Computed values

Co₂C (#58) by AM05 → density of states within about 0.2 eV of the Fermi energy 0.948 states/eV per atom
PtNiGe₂Si₂ (#166) by HISS → density of states within about 0.2 eV of the Fermi energy 0.243 states/eV per atom
GaBNSb (#156), +2.4% biaxial strain in the (0001) plane by DFT-PBEsol → density of states within about 0.2 eV of the Fermi energy 0.142 states/eV per atom, c-axis Drude plasma frequency 1.834 eV, direction-averaged ρλ 38.38 10⁻¹⁶ Ω m², basal-plane ρλ 30.59 10⁻¹⁶ Ω m², E_strain 13.97 meV atom⁻¹, average in-plane stress (tensile positive) 5.904 GPa
CuTlO2 (R-3m) by BEEF-vdW → density of states within about 0.2 eV of the Fermi energy 0.799 states/eV per atom, average Fermi velocity 1.391 10⁵ m/s
MgY₂ScAs (#123) by HISS → density of states within about 0.2 eV of the Fermi energy 0.670 states/eV per atom, GH 38.87 GPa, Hill-averaged Young's modulus 95.47 GPa, elastic stiffness coefficient c11 146.1 GPa, elastic stiffness coefficient c12 9.50 GPa, elastic stiffness coefficient c13 18.68 GPa
Ti₄MoCu₃ (#99) by DFT-r2SCAN → density of states within about 0.2 eV of the Fermi energy 0.806 states/eV per atom
ordered Hf₀.₅Zr₁.₅Au (#99) by DFT-PBEsol → density of states within about 0.2 eV of the Fermi energy 0.475 states/eV per atom, GH 49.76 GPa, Hill-averaged Young's modulus 133.0 GPa, elastic stiffness coefficient c11 198.0 GPa, elastic stiffness coefficient c12 86.00 GPa, elastic stiffness coefficient c13 121.0 GPa
Hf₄RhZn (#123), +1% biaxial strain in the (001) plane by DFT-HSE06 → density of states within about 0.2 eV of the Fermi energy 0.430 states/eV per atom, E_strain 1.775 meV atom⁻¹, average in-plane stress (tensile positive) 1.741 GPa
VMoSi (Ima2), on the lattice of TiMoSi by DFT-r2SCAN → density of states within about 0.2 eV of the Fermi energy 0.906 states/eV per atom, Drude ħω_p (rms average over x, y and z) 3.343 eV, direction-averaged ρλ 13.06 10⁻¹⁶ Ω m²
TiCoAl2 (P4/mmm) by DFT-PBEsol → density of states within about 0.2 eV of the Fermi energy 0.849 states/eV per atom, average Fermi velocity 3.142 10⁵ m/s, near-EF spin polarization -1.15 %, GH 79.75 GPa, Hill-averaged Young's modulus 201.2 GPa, elastic stiffness coefficient c11 201.8 GPa
GaAlNSb (#31) by DFT-HSE06 → density of states within about 0.2 eV of the Fermi energy 0.245 states/eV per atom
NaMoCl₆ (#148), +2% uniaxial strain along [0001] by DFT (LDA) → density of states within about 0.2 eV of the Fermi energy 0.729 states/eV per atom, near-EF spin polarization 92.82 %, largest single-site spin moment (m_max) 0.809 μB, E_strain 1.056 meV atom⁻¹, stress along the uniaxial loading direction (positive for tension) 0.670 GPa
La2PdNiSb2 (P-6m2) by DFT-r2SCAN → density of states within about 0.2 eV of the Fermi energy 0.407 states/eV per atom, Drude ħω_p (rms average over x, y and z) 1.569 eV, intraband plasma energy for polarisation parallel to the basal plane 1.845 eV, c-axis Drude plasma frequency 0.755 eV, direction-averaged ρλ 75.23 10⁻¹⁶ Ω m², basal-plane ρλ 56.95 10⁻¹⁶ Ω m²
Mg₃Sc₂Os (#123) by AM05 → density of states within about 0.2 eV of the Fermi energy 0.417 states/eV per atom
TiPt₄Al (#65), +1% biaxial strain in the (001) plane by MVS → density of states within about 0.2 eV of the Fermi energy 0.440 states/eV per atom
CoAlGe (#129) by DFT-r2SCAN → density of states within about 0.2 eV of the Fermi energy 0.327 states/eV per atom, near-EF spin polarization 19.44 %, largest single-site spin moment (m_max) 0.665 μB
HfMoNiSi₂ (#119) by DFT-HSE06 → density of states within about 0.2 eV of the Fermi energy 0.404 states/eV per atom
ordered CaAuP₀.₅Sb₀.₅ (#156), at 1 GPa by DFT-PBEsol → density of states within about 0.2 eV of the Fermi energy 0.099 states/eV per atom
YRhPO (#129) by DFT (LDA) → density of states within about 0.2 eV of the Fermi energy 0.506 states/eV per atom
TaNbTi (#74) by DFT-HSE06 → density of states within about 0.2 eV of the Fermi energy 0.970 states/eV per atom, GH 38.84 GPa, Hill-averaged Young's modulus 108.1 GPa, Poisson's ratio (Voigt–Reuss–Hill average) 0.392, polycrystalline longitudinal sound velocity 4.660 km s⁻¹, S-wave velocity of the polycrystalline material 1.963 km s⁻¹
HfVS₂Se₂ (#12) by rVV10 → density of states within about 0.2 eV of the Fermi energy 0.469 states/eV per atom, near-EF spin polarization 83.35 %, largest single-site spin moment (m_max) 1.143 μB
FeSi-type MnSi, +2.25% biaxial strain in the (001) plane by DFT-r2SCAN → density of states within about 0.2 eV of the Fermi energy 0.295 states/eV per atom, near-EF spin polarization -49.30 %, largest single-site spin moment (m_max) 2.311 μB, E_strain 13.79 meV atom⁻¹, average in-plane stress (tensile positive) 7.968 GPa; vs expt.: unstrained MnSi (cubic B20, P213): ordered moment 0.4 μB (for Mn, 0 K)
Mn₂FeAl₃ (#123), +2.25% shear strain between [001] and [110] by DFT-PBEsol → density of states within about 0.2 eV of the Fermi energy 0.729 states/eV per atom, near-EF spin polarization -44.68 %, largest single-site spin moment (m_max) 2.046 μB, E_strain 2.721 meV atom⁻¹, τ_shear 3.182 GPa
MgAuAs (#186) by DFT-HSE06 → density of states within about 0.2 eV of the Fermi energy 0.092 states/eV per atom